{"compound": "Cu3 K1 S2", "space_group": "#164", "method": "r2SCAN meta-GGA", "cell volume per atom [Å³ per atom]": 23.3, "observed": "Cu3 K1 S2 (C2/m): volume = 18.23 Å³/atom (diffraction)"}
{"compound": "ZrCo", "space_group": "Cmcm", "method": "r2SCAN meta-GGA", "cell volume per atom [Å³ per atom]": 16.4, "observed": "ZrCo (Pm-3m): volume = 16.09 Å³/atom (diffraction)"}